Calculated properties

## Ni2CuAl5 (11-20) [#160], 6.9 Å film
HSE results
remark: doubtful: it includes the strain energy of another functional's geometry
surface energy: 1.3 J/m²

## IrPd5 (11-20) [#187], 6.8 Å film
HSE results
theoretical band gap: 0.0 eV

## Ba2CoB2O6 (100) [#12], 4.2 Å film
HSE results
remark: not the ground state
theoretical band gap: 3.4 eV

## TaMoN [P4/nmm], Se substituting for N, 6.25% Se
r²SCAN results
lattice constant a: 3.106 Å
lattice constant c: 7.877 Å
mean distance from the doped site to its 6 nearest neighbours: 2.448 Å
change in volume per atom: 2.713 %

## In2Ga2AlSb5 [I-4m2], (100) surface, 4.4 Å film
HSE12s results
electron affinity: 3.8 eV

## Pt5PdZn2 [#55]
GGA-PBEsol results
density of states within about 0.4 eV of the Fermi level: 0.786 states/eV per atom

## Cd4SnS4Se (11-20) [#160], 3.9 Å film
r²SCAN results
surface energy: 0.3 J/m²

## RuNiAl12 [#38]
LAK results
density of states within about 0.4 eV of the Fermi level: 0.362 states/eV per atom

## HfW3C4 (010) [#12], 6.2 Å film
r²SCAN results
surface energy: 2.9 J/m²

## Sc4SiSe3 [I4/mmm]
optB88-vdW results
density of states within about 0.4 eV of the Fermi level: 0.427 states/eV per atom

## TiMoAl4 [#119]
GGA-PBEsol results
density of states within about 0.4 eV of the Fermi level: 0.642 states/eV per atom

## WNi4 [#87]
r²SCAN results
volume: 11 Å³ per atom
experiment: volume = 11.67 Å³/atom (diffraction)

## TaVB4 [P6/mmm], (11-20) surface, 9.1 Å film
HSE results
remark: doubtful: it includes the strain energy of another functional's geometry
surface energy: 2.9 J/m²

## Sc4Rh5In [#123]
HSE results
remark: doubtful: it includes the strain energy of another functional's geometry
formation energy: -1.2 eV per atom

## ordered CrTa0.5Nb0.5F6 [#139]
LDA results
remark: doubtful: it includes the strain energy of another functional's geometry
formation energy: -2.8 eV per atom

## ordered Rb0.5K0.5SbS2 [#5]
HISS results
theoretical smallest direct gap: 2.770 eV

## Hf3S2SeTe3 [Cm]
r²SCAN results
density of states within about 0.4 eV of the Fermi level: 0.133 states/eV per atom

## MgCd2Se3 [Imm2], (010) surface, 6.4 Å film
r²SCAN results
electron affinity: 3.8 eV

## AlNbO4 [#216], N_{O} center, 1 in 16
MS-PBEl results
theoretical widest gap near the Fermi level: 3.720 eV
theoretical gap between filled and empty levels: 0.000 eV

## Ti2TaMo3 (11-20) [#156], 6.8 Å film
GGA-PBEsol results
work function: 4.7 eV

## Li3AcP2 [P-3m1]
SCAN+rVV10 results
volume: 19 Å³ per atom

## Ca3Ag2F8 (100) [#10], 20.0 Å film
r²SCAN results
surface energy: 0.3 J/m²

## GeO2 [Pnma]
HSE12 results
theoretical band gap: 5.6 eV
experiment: GeO2 (rutile, P42/mnm): band gap = 4.68 eV (10 K, optical absorption)

## V [#229], Pt_{V} center, 6.25% Pt
LDA results
density of states within about 0.4 eV of the Fermi level: 1.262 states/eV per atom